Computed values

With PBEsol, we obtain for AlAs (aluminum arsenide) (under biaxial strain of +1.5% in the (001) plane) a minimum optical phonon frequency ω_min at the Γ point (imaginary modes negative) of 345.2 cm^-1, an average κL at 300 K of 71.14 W m-1 K-1, a 300 K lattice thermal conductivity (LTC) transverse to the c axis of 72.37 W m-1 K-1, a lattice thermal conductivity parallel to c (300 K) of 68.67 W m-1 K-1 and a directionally averaged lattice thermal conductivity at 300 K without isotope scattering of 71.14 W m-1 K-1. When unstrained AlAs (F-43m) is measured, the thermal conductivity is 0.9 W/(cm K) (300 K, lattice part). When unstrained AlAs (zincblende, F-43m) is measured, the thermal conductivity is 0.8 W/(cm K) and the thermal conductivity is 91 W/(m K) (298 K).
With PBEsol, we obtain for Na3Ag2AuCl6 in C2/m an orientationally averaged electronic relative permittivity εr,∞ of 2.924 and a n∞ (orientational average) of 1.710.
With HSE06, we obtain for Cu2InGaS4 (copper indium gallium sulfide) in I-4 ([001]–[110] shear strain: +1.8%) (remark: without LO-TO splitting) a top zone-centre optical mode of 346 cm^-1.
With rVV10, we obtain for Cu2SbAsS8 in C2 a hole effective mass (harmonic mean over directions) of 1.212 m_0, a G_Hill of 7.14 GPa, an aggregate Young's modulus Y (VRH) of 19.23 GPa and a VRH Poisson's ratio of 0.346.
Calculations on Ca2ZnAsSb in Cmc2_1 with r2SCAN yield an E_form of -1.05 eV atom⁻¹.
With r2SCAN, we obtain for intermetallic Ti2V in P-3m1 a cell volume per atom of 15.7 Å3/atom.
With LDA, we obtain for Fe2O5 in C2/m (on the lattice of Ru2O5) a density of states within about 0.2 eV of the Fermi energy of 0.902 states/eV per atom, a degree of spin polarisation around EF of 27.78 % and a max. atomic spin moment ms of 1.678 μ_B.
With r2SCAN, we obtain for TaW2NbP4 in P-6m2 a ρab (phonon-limited, 300 K) of 19.66 μΩ-cm, a dimensionless electron–phonon coupling λel-ph of 0.322 and an electron mean free path at 300 K of 8.155 nm.
With r2SCAN, we obtain for SnHfSiGeO7 in P1 a longest center-to-vertex distance in the O coordination polyhedron of 1.766 Å.
With PBEsol, we obtain for yttrium orthoaluminate perovskite (uniaxially strained by +2.4% along [100]) a cell volume per atom of 10.2 Å3/atom. Experiment gives unstrained YAlO3 (P63/mmc) a volume of 12.34 Å³/atom (diffraction).
Calculations on In2Ga2AlAs5 (indium gallium aluminum arsenide) in I-4m2 with r2SCAN yield a computed lowest direct bandgap of 0.751 eV.
With PBEsol, we obtain for intermetallic Zr2MoMg in P4/mmm a minimum optical phonon frequency ω_min at the Γ point (imaginary modes negative) of 98.17 cm^-1, a ρab (phonon-limited, 300 K) of 34.10 μΩ-cm, a phonon-limited resistivity along the c axis at 300 K of 42.61 μΩ-cm, a dimensionless electron–phonon coupling λel-ph of 0.606 and an electron mean free path at 300 K of 3.707 nm.
Calculations on TlAlPAs in R3m with r2SCAN yield a cell volume per atom of 25.0 Å3/atom.
With PET-OMAD-S (machine-learned potential), we obtain for LaCuOS (lanthanum copper oxysulfide) in P4/nmm a minimum optical phonon frequency ω_min at the Γ point (imaginary modes negative) of -36.78 cm^-1.
With r2SCAN, we obtain for ZnAl2SnN4 (zinc aluminum tin nitride) in I-4 a crystallographic density Dx of 5.168 g/cm3, an average nearest-neighbor distance of 1.932 Å, a unit-cell parameter a of 4.572 Å, a length of lattice vector c of 9.040 Å and a mean Al-site bond distance (CN = 4) of 1.891 Å.
With r2SCAN, we obtain for MoSi2-type Zr2Pd a computed VBM–CBM gap of 0.00 eV.
With r2SCAN, we obtain for TiNb3B4 in Cm a density of states within about 0.4 eV of the Fermi energy of 0.272 states/eV per atom, a max. Γ phonon freq. (computed cell) of 657.9 cm^-1 and a ΔE_mix vs. Cmcm NbB and Cmcm TiB of -14.20 meV per atom.
With BLYP, we obtain for Ga3B2P5 in Imm2 an effective mass of electrons of 0.35 m_0.
Calculations on intermetallic Pd3In in Pm-3m with optB86b-vdW yield a density of states within about 0.2 eV of the Fermi energy of 0.827 states/eV per atom and a mean Fermi speed of 3.457 10⁵ m/s.
Calculations on Ga4BAs3Sb2 in R3m (same cell size and shape as Al4BAs3Sb2) with HSE06 yield a computed VBM–CBM gap of 0.00 eV.
With HSE06, we obtain for M'-yttrium tantalate in P2/c a cell volume per atom of 12.3 Å3/atom. In experiments on YTaO4 (P2/c), the volume is 12.25 Å³/atom (diffraction).
With N12, we obtain for HgTe (mercuric telluride) in Pmmn a cell volume per atom of 38.7 Å3/atom. Experiment gives HgTe (F-43m) a volume of 33.70 Å³/atom (diffraction).
With optPBE-vdW, we obtain for CdZn3Se3Te in P3m1 an elastic stiffness coefficient c44 of 15.44 GPa, a VRH Poisson's ratio of 0.325, a longitudinal sound velocity vl (polycrystalline) of 3.707 km/s, an aggregate shear-wave velocity VS of 1.889 km/s and an elastic-constant Debye temperature TD of 210.3 K.
Calculations on HfZrCN in I4_1md with PBEsol yield a bulk elastic modulus of 260 GPa.